K₅AgS₃ [P-62m], in the K₅AgSe₃ lattice | PBEsol (remark: without LO-TO splitting) | top optical phonon 237 cm⁻¹
ordered Ge₀.₁Si₀.₉ [I-4] | GFN1-xTB (tight binding) (remark: without LO-TO splitting) | top optical phonon 441 cm⁻¹
LaH₂ [Fm-3m], in the LuH₂ lattice | optB88-vdW (remark: without LO-TO splitting) | top optical phonon 1396 cm⁻¹
ordered Sn₀.₃₇₅Ge₀.₃₇₅Si₀.₂₅ [P3m1] | PET-OMAD-S (machine-learned potential) (remark: without LO-TO splitting) | top optical phonon 364 cm⁻¹
AgInW₂O₈ [P2] | PET-OMAD-S+D3(BJ) (machine-learned potential) (remark: without LO-TO splitting) | top optical phonon 866 cm⁻¹
FePd [Pm-3m] | PET-OMat-S (machine-learned potential) (remark: not the ground state; without LO-TO splitting) | top optical phonon 179 cm⁻¹
Cu₃Se₂ [P4mm] | PBEsol (remark: without LO-TO splitting) | top optical phonon 239 cm⁻¹
ordered Cd₀.₂₅Zn₀.₇₅Se [P3m1] | PET-OMat-S (machine-learned potential) (remark: without LO-TO splitting) | top optical phonon 224 cm⁻¹
InAlO₃ [R-3c] | SevenNet-l3i5 (machine-learned potential) (remark: without LO-TO splitting) | top optical phonon 697 cm⁻¹
MoTe2, sheet, +2.4% biaxial strain in its plane | PBEsol (remark: without LO-TO splitting) | top optical phonon 291 cm⁻¹
KLaZr₂O₆ [Pmm2] | SevenNet-l3i5 (machine-learned potential) (remark: without LO-TO splitting) | top optical phonon 720 cm⁻¹
zincblende BP, uniaxial [111] strain of -1.5%, laterally clamped | PBE+D3(BJ) (remark: without LO-TO splitting) | top optical phonon 844 cm⁻¹ [measured: unstrained BP (zinc blende, F-43m): highest zone-centre phonon = 794 cm⁻¹ (300 K, Raman scattering)]
LaBiFe₂O₆ [P4/mmm] | MACE-MPA-0 (machine-learned potential) (remark: without LO-TO splitting) | top optical phonon 601 cm⁻¹
MoSe₂, 2D sheet | PBEsol (remark: without LO-TO splitting) | top optical phonon 298 cm⁻¹
TiSiO₄ [Cmmm], +1.5% equibiaxial strain in (001) | rigid-ion Morse (force field) (remark: without LO-TO splitting) | top optical phonon 930 cm⁻¹
CdHgZnS3 [P3m1], -2% biaxial strain in the (0001) plane | Stillinger-Weber (force field) (remark: without LO-TO splitting) | top optical phonon 453 cm⁻¹